Computed values

B20 PtAl (P213), (110) surface, 10.4 Å film by DFT-PBE → surface energy per unit area 1.70 J/m^2
tetragonal AlGa4P5 (100) (I-4m2), 7.7 Å film by PBE+D3(BJ) → E_vac − E_CBM 4.19 eV
CaAs3 (C2/m) by DFT-r2SCAN → electronic density of states near the Fermi level (within about 0.4 eV) 0.084 states/eV per atom
tetragonal cobalt(II) tantalate (CoTa2O6) (P4_2/mnm), (001) slab, 9.0 Å film by DFT-HSE06 → net spin moment 0.33 μB/atom
hexagonal Zn3Li (0001) (P6_3/mmc), 4.3 Å film by DFT-r2SCAN → surface energy per unit area 0.84 J/m^2
monoclinic GeC3O8 (C2), N substitutional on O (N_O) (site 4 of 4), 12.5% N by PBE+D3(BJ) → net magnetic moment of the simulation cell (spin only) 1 μB, largest local spin magnetic moment μ_spin 0.936 μB
HfTi3N4 (P4/mmm), neutral Hf vacancy, 32-atom cell, from the pure elements by PET-OMat-S (machine-learned potential) → formation energy E_f 3.45 eV
In2NAs (P3m1), Cd substituting for In (4-fold site), 12.5% Cd by DFT-PBE → lattice parameter a 3.858 Å, cell parameter along the c axis 6.794 Å, mean distance between the dopant and the closest atom 2.189 Å, relative change in volume per atom -1.641 %
NaCl-type tin(II) selenide (001), 14.9 Å film by DFT-HSE06 → E_vac − E_CBM 3.80 eV [measured: SnSe (orthorhombic (GeS-type, Pnma)): electron affinity = 4.03 eV ((100) face, photoemission plus optical absorption)]
CuAl2, (001)-oriented film, about 13 Å thick ({111} on the underlying cubic axes) by DFT-r2SCAN → E_vac − EF 4.20 eV
δ-molybdenum mononitride (P6_3mc), Sn substitutional on Mo (Sn_Mo) (site 2 of 2), 1 in 16 by DFT (LDA) → electronic density of states near the Fermi level (within about 0.4 eV) 0.447 states/eV per atom
trigonal GaScAs2 (P3m1) by DFT-PBE → volume 26.5 A^3/atom